{"formula": "MgCdCl4", "case": "freestanding sheet, +2% uniaxial strain in its plane, at right angles to a shortest lattice vector", "xc": "PET-MAD-S 1.6+D3(BJ) (machine-learned potential)", "strain energy [meV atom⁻¹]": 1.613, "σ2D (uniaxial, tensile positive) [N/m]": 0.629}
{"formula": "HfNbTi2O8", "sg": "Cm, no. 8", "case": "-1.6% biaxial strain in the (100) plane", "xc": "PBEsol", "distance from Hf to its farthest first-shell neighbor [Å]": 2.231, "out-of-plane strain normal to (100) [%]": 2.026}
{"formula": "Sr6GaAs5", "sg": "P63/mcm, no. 193", "xc": "PET-OMAD-S (machine-learned potential)", "lowest Γ-point phonon frequency excluding acoustic modes (imaginary reported as negative) [cm-1]": 41.81}
{"formula": "Bi2FeAlO6", "sg": "R3, no. 146", "xc": "r2SCAN", "remark": "not the ground state", "magnetic moment [μB per atom]": 0.50}
{"formula": "TiMoN2", "sg": "P-6m2", "case": "+1.2% uniaxial strain along [1-100]", "xc": "PET-OMat-S (machine-learned potential)", "strain energy [meV atom⁻¹]": 1.706, "uniaxial stress (tension positive) [GPa]": 4.776}
{"formula": "LaLuO3", "sg": "R-3c, no. 167", "xc": "MS2", "remark": "without LO-TO splitting", "maximum zone-center phonon frequency (no LO-TO splitting) [cm-1]": 653}
{"formula": "NdFe3B4O12", "sg": "C2, no. 5", "xc": "PBE+U", "E_form [eV per atom]": -2.58}
{"formula": "TiW", "sg": "Cmmm, no. 65", "case": "-3% biaxial strain in the (001) plane, other dimensions held", "xc": "PBEsol", "lowest Γ-point phonon frequency excluding acoustic modes (imaginary reported as negative) [cm-1]": 163.3}
{"formula": "VN", "sg": "P63/mmc, no. 194", "xc": "PBE", "cell volume per atom [Å3/atom]": 8.7, "lab value": "VN (Fm-3m): volume 8.77 Å³/atom (diffraction)"}
{"formula": "TiWN2", "sg": "R-3m, no. 166", "case": "at 3 GPa", "xc": "r²SCAN+rVV10", "cell volume per atom [Å3/atom]": 9.7}
{"formula": "Rh2O3(III)-type In2O3", "case": "+0.75% shear strain between [100] and [001]", "xc": "PBEsol", "conduction-band effective mass [m_e]": 0.15, "lab value": "unstrained In2O3 (cubic, Ia-3): electron mass 0.3 m_e"}
{"formula": "HfNb5N6", "sg": "C2/m", "case": "-3.6% uniaxial strain along [100]", "xc": "r2SCAN", "cell volume per atom [Å3/atom]": 10.8}
{"formula": "ScInN2", "sg": "P4/mmm", "case": "-2% uniaxial strain along [110]", "xc": "PBEsol", "remark": "without LO-TO splitting", "maximum zone-center phonon frequency (no LO-TO splitting) [cm-1]": 500}
{"formula": "InC", "sg": "Fm-3m, no. 225", "xc": "MACE-MPA-0 (machine-learned potential)", "cell volume per atom [Å3/atom]": 14.4}
{"formula": "γ-CuTi-type TiAg", "case": "+1.5% biaxial strain in the (001) plane, other dimensions held", "xc": "PW91", "remark": "doubtful", "average electron speed at the Fermi level [10⁵ m/s]": 2.775}
{"formula": "Mo3Fe3GaGe", "sg": "Pm, no. 6", "xc": "r2SCAN", "remark": "doubtful: it includes the strain energy of another functional's geometry", "E_form [eV per atom]": 0.04}
{"formula": "AsGa2BN4", "sg": "Pm, no. 6", "case": "on the lattice of InGa2BN4", "xc": "PBE", "hole effective mass (harmonic mean over directions) [m_e]": 0.900}
{"formula": "AlGaO3", "sg": "R3c, no. 161", "xc": "PBEsol", "remark": "without LO-TO splitting", "maximum zone-center phonon frequency (no LO-TO splitting) [cm-1]": 702}
{"formula": "Zn2SSe", "sg": "P3m1", "case": "+1% biaxial strain in the (0001) plane", "xc": "r2SCAN", "calculated E_gap [eV]": 2.07}
{"formula": "In2BiSbSe3Te3", "case": "freestanding sheet", "xc": "r2SCAN", "remark": "doubtful", "VBM depth below vacuum [eV]": 5.92}
{"formula": "Pb2TiSnO6", "sg": "P4/mmm, no. 123", "xc": "HSE06", "calculated Eg (direct) [eV]": 3.080}
{"formula": "IrMoO4", "sg": "Cmmm, no. 65", "case": "at 5 GPa", "xc": "PET-OMat-S (machine-learned potential)", "remark": "not the ground state", "cell volume per atom [Å3/atom]": 11.2}
{"formula": "TaNbN2", "sg": "P-6, no. 174", "xc": "PBEsol", "remark": "without LO-TO splitting", "maximum zone-center phonon frequency (no LO-TO splitting) [cm-1]": 695}
{"formula": "Sn3ReS8", "sg": "P-6m2, no. 187", "xc": "WC", "remark": "doubtful: it includes the strain energy of another functional's geometry", "E_form [eV per atom]": -0.20}
{"formula": "AgCu3Ni2Sn2", "sg": "Amm2, no. 38", "case": "at 16 GPa", "xc": "PBE", "cell parameter a [Å]": 4.270, "b-axis length [Å]": 5.490, "unit cell dimension c [Å]": 9.114, "theoretical density [g cm⁻³]": 10.15, "nearest-neighbor distance averaged over all atoms [Å]": 2.566, "distance from copper to the closest atom in its first coordination shell [Å]": 2.520}
{"formula": "L10 NiPt", "xc": "PBEsol", "electronic density of states near the Fermi level (within about 0.2 eV) [states/eV per atom]": 1.516, "average electron speed at the Fermi level [10⁵ m/s]": 3.219, "DOS spin polarization near EF [%]": -45.17, "maximum spin magnetic moment on a single atom [μ_B]": 0.683, "unscreened plasma energy averaged over polarisation directions [eV]": 7.065, "free-carrier plasma energy in the ab plane [eV]": 7.188, "lab value": "Ni0.5Pt0.5 (alloy, Fm-3m): ordered moment 0.28 μB (for Ni, magnetic diffuse neutron scattering)"}
{"formula": "HfZrSi2O8", "sg": "I-4m2", "case": "-0.8% uniaxial strain along [100]", "xc": "HSE06@PBE", "calculated E_gap [eV]": 7.01}
{"formula": "Sc2GeSiO7", "sg": "Cm, no. 8", "xc": "PBEsol", "remark": "doubtful", "cell parameter a [Å]": 6.477}
{"formula": "WS3", "sg": "P6/mmm", "xc": "PBE", "theoretical density [g cm⁻³]": 4.148, "nearest-neighbor distance averaged over all atoms [Å]": 2.346, "cell parameter a [Å]": 9.110, "unit cell dimension c [Å]": 4.680, "avg. NN distance at the S site (2 neighbors) [Å]": 2.348}
{"formula": "MgCdZnO3", "sg": "Imm2, no. 44", "case": "+3% uniaxial strain along [100]", "xc": "PBE", "remark": "doubtful", "static dielectric constant": 9.9}
{"formula": "Tl3Al", "sg": "P-6m2, no. 187", "case": "at 1 GPa", "xc": "PW91", "calculated E_gap [eV]": 0.00}
{"formula": "Hf2TiC3", "sg": "Immm, no. 71", "xc": "PET-OMAD-S (machine-learned potential)", "lowest Γ-point phonon frequency excluding acoustic modes (imaginary reported as negative) [cm-1]": 148.8}